Simulation summary

* trigonal Nb2TiCN2 [P-3m1, no. 164]: DFT-PBE a-axis length 3.102 Å, unit-cell parameter c 7.618 Å
* cubic Co2HfSc [Fm-3m, no. 225]: DFT-PBE a-axis length 6.287 Å, calculated density 9.125 g/cm3, average nearest-neighbor distance ⟨d_NN⟩ 2.722 Å, minimum distance between any two atoms 2.722 Å
* normal spinel magnesium orthostannate: DFT-PBEsol a-axis length 8.581 Å; vs measured: a = 8.6 Å (H1_1 (spinel type), diffraction)
* orthorhombic Ge5Sn7 [Pmm2, no. 25]: DFT-PBEsol a-axis length 4.370 Å, lattice parameter b 4.377 Å, unit-cell parameter c 18.57 Å
* rhombohedral BAlNP [R3m, no. 160], C-on-N substitution, 1 in 7: DFT-PBEsol a-axis length 3.157 Å, unit-cell parameter c 16.04 Å, average distance from the dopant site to its nearest neighbor 1.586 Å, lattice volume change on a per-atom basis 0.842 %
* platinum(IV) selenide, Cl-on-Se substitution in a sheet, 1 in 24: DFT-PBEsol a-axis length 3.699 Å, thickness between the outermost atoms 2.652 Å, average distance from the dopant site to its 3 nearest neighbors 2.544 Å, per-atom area change ΔA/A_0 -0.093 %
* Sn3S4Se2 [P-3m1], P substituting for Se, 1 in 8: PBE+D3(BJ) a-axis length 3.705 Å, unit-cell parameter c 17.85 Å, average distance from the dopant site to its 3 nearest neighbors 2.633 Å, lattice volume change on a per-atom basis -0.481 %
* tantalum monocarbide, (001) thin film, about 11 Å thick: DFT-PBEsol a-axis length 3.142 Å, average nearest-neighbor distance ⟨d_NN⟩ 2.170 Å, thickness between the outermost atoms 9.021 Å
* body-centered tetragonal zinc(II) oxide: DFT-r2SCAN a-axis length 5.513 Å, unit-cell parameter c 3.249 Å, calculated density 5.474 g/cm3, average nearest-neighbor distance ⟨d_NN⟩ 1.939 Å, minimum distance between any two atoms 1.939 Å; vs measured: ZnO (phase not stated): density 5.68 g/cm³ (single crystal, hexagonal, class 6mm)
* hexagonal ordered In0.5Ga0.5Se [P-6m2, no. 187], Hg-on-In substitution, 1 in 8: PBE+D3(BJ) a-axis length 3.903 Å, unit-cell parameter c 16.13 Å, average distance from the dopant site to its 4 nearest neighbors 2.700 Å, lattice volume change on a per-atom basis -1.360 %
* HfZrNbN3 [Imm2]: DFT-PBEsol a-axis length 3.159 Å, lattice parameter b 4.465 Å, unit-cell parameter c 9.544 Å, calculated density 9.981 g/cm3, average nearest-neighbor distance ⟨d_NN⟩ 2.215 Å, minimum distance between any two atoms 2.187 Å
* rhombohedral NbTaAg2O6 [R-3, no. 148]: DFT-PBEsol a-axis length 5.469 Å, unit-cell parameter c 13.82 Å
* orthorhombic AlInAsSb [Pmm2, no. 25], Cd-on-Al substitution, 25% Cd: DFT-PBE a-axis length 4.396 Å, lattice parameter b 4.414 Å, unit-cell parameter c 6.248 Å, average distance from the dopant site to its 4 nearest neighbors 2.717 Å, lattice volume change on a per-atom basis 2.193 %
* orthorhombic PtRhO4 [Cmmm, no. 65]: DFT-PBE a-axis length 6.422 Å, lattice parameter b 6.472 Å, unit-cell parameter c 3.160 Å, calculated density 9.154 g/cm3, average nearest-neighbor distance ⟨d_NN⟩ 1.987 Å, minimum distance between any two atoms 1.986 Å
* InAl3O6 [R3]: DFT-PBE a-axis length 5.013 Å, unit-cell parameter c 13.49 Å
* tetragonal Si2C3 [I-4m2, no. 119]: DFT-r2SCAN a-axis length 2.972 Å, unit-cell parameter c 21.31 Å
* Zr2CSn MAX phase [P63/mmc, no. 194], N-on-C substitution, 1 in 8: DFT-PBE a-axis length 3.369 Å, unit-cell parameter c 14.71 Å, average distance from the dopant site to its 6 nearest neighbors 2.306 Å, lattice volume change on a per-atom basis -0.602 %
* orthorhombic Sn2GeSiO8 [Cmm2, no. 35]: DFT-PBEsol a-axis length 6.406 Å, lattice parameter b 6.422 Å, unit-cell parameter c 6.019 Å
* monoclinic Zr2N2S [C2/m, no. 12], Cl-on-S substitution, under +2.4% of biaxial strain in the (11-20) plane, 1 in 7: DFT-PBEsol a-axis length 6.375 Å, lattice parameter b 3.534 Å, unit-cell parameter c 6.523 Å, average distance from the dopant site to its 18 nearest neighbors 3.213 Å, lattice volume change on a per-atom basis 0.381 %
* monoclinic scandium orthotantalate [Pc, no. 7], F-on-O substitution (site 4 of 4), 6.25% F: DFT (LDA) a-axis length 4.961 Å, lattice parameter b 5.036 Å, unit-cell parameter c 5.122 Å, average distance from the dopant site to its 3 nearest neighbors 2.126 Å, lattice volume change on a per-atom basis 0.909 %
* trigonal CuAl2 [P-3m1, no. 164], Pd-on-Cu substitution, 1 in 9: DFT-r2SCAN a-axis length 2.829 Å, unit-cell parameter c 6.204 Å, average distance from the dopant site to its 12 nearest neighbors 2.718 Å, lattice volume change on a per-atom basis 0.478 %
* trigonal ordered PtS0.75Se1.25 [P3m1, no. 156]: r2SCAN+D3(BJ) a-axis length 3.659 Å, unit-cell parameter c 20.80 Å
* monoclinic SnGe4Se2Te3 [Cm, no. 8]: DFT-PBEsol a-axis length 7.306 Å, lattice parameter b 4.121 Å, unit-cell parameter c 16.96 Å
* rhombohedral In2CuCoLi4 [R3m, no. 160], Ni-on-Li substitution (next to 1 Co, 3 Cu and 4 Li), 1 in 16: DFT-PBEsol a-axis length 4.324 Å, unit-cell parameter c 21.36 Å, average distance from the dopant site to its 8 nearest neighbors 2.578 Å, lattice volume change on a per-atom basis -1.634 %
* trigonal ZnCd2Se3 [P3m1, no. 156], Al-on-Zn substitution (site 2 of 2), 1 in 6: DFT-PBEsol a-axis length 4.196 Å, unit-cell parameter c 20.77 Å, average distance from the dopant site to its 4 nearest neighbors 2.472 Å, lattice volume change on a per-atom basis 1.213 %
* rock-salt CdS [Fm-3m], Sb substituting for S, 1 in 16: DFT-PBEsol a-axis length 5.431 Å, average distance from the dopant site to its 6 nearest neighbors 2.830 Å, lattice volume change on a per-atom basis 2.231 %
* monoclinic PtZrS2Te2 [Pm, no. 6]: rev-vdW-DF2 a-axis length 6.165 Å, lattice parameter b 3.775 Å, unit-cell parameter c 6.170 Å, calculated density 7.005 g/cm3, average nearest-neighbor distance ⟨d_NN⟩ 2.564 Å, angle between the a and c axes of the conventional cell 90.52 deg
* cubic NiAsSe [P213, no. 198]: DFT-PBE a-axis length 5.879 Å, calculated density 6.950 g/cm3, average nearest-neighbor distance ⟨d_NN⟩ 2.436 Å, minimum distance between any two atoms 2.423 Å; vs measured: a = 5.845 Å; NiAsSe (jolliffeite, Pa-3): density 7.1 g/cm³
* carbon, substitutional As dopant in a sheet, 1 in 32: DFT-PBEsol a-axis length 2.471 Å, thickness between the outermost atoms 1.622 Å, average distance from the dopant site to its 3 nearest neighbors 1.893 Å, per-atom area change ΔA/A_0 0.946 %
* tetragonal Si5C3Ge2 [I-4m2, no. 119]: DFT-PBEsol a-axis length 3.313 Å, unit-cell parameter c 25.11 Å
* hexagonal PbTaSe2 [P-6m2, no. 187]: DFT-PBE a-axis length 3.479 Å, unit-cell parameter c 9.499 Å, calculated density 9.105 g/cm3, average nearest-neighbor distance ⟨d_NN⟩ 2.728 Å, minimum distance between any two atoms 2.608 Å; vs measured: a = 3.447, c = 9.353 Å (295 K, powder X-ray diffraction)
* trigonal tin(IV) nitride [P31c, no. 159], Ga-on-Sn substitution (site 1 of 2), 1 in 12: DFT-PBEsol a-axis length 9.070 Å, unit-cell parameter c 6.537 Å, average distance from the dopant site to its 4 nearest neighbors 1.929 Å, lattice volume change on a per-atom basis -1.669 %